First-principles data

rutile TiO2 (space group P42/mnm) (-1.5% biaxial strain in the (001) plane) was studied in Buckingham (force field) (remark: without LO-TO splitting), where its highest phonon wavenumber at q = 0 (without LO–TO splitting) equals 915 cm-1. Measurements on unstrained TiO2 (P42/mnm) find a highest zone-centre phonon of 828 cm⁻¹ (300 K, polarised Raman). Within PBE+D3(BJ), PdBr2 (space group C2/c) (+2.4% shear strain between [001] and [010]) (remark: doubtful) is found to have an ε(0) of 7.4. Within r²SCAN, CdH₂PbSn (space group P3m1, #156) is found to have a hole eff. mass (directional harmonic avg.) of 0.765 m0. Cu₂O₄SiZn (space group P3̄m1, #164) was studied in rigid-ion Morse (force field), where its minimum optical phonon frequency ω_min at the Γ point (imaginary modes negative) equals -167.5 cm-1.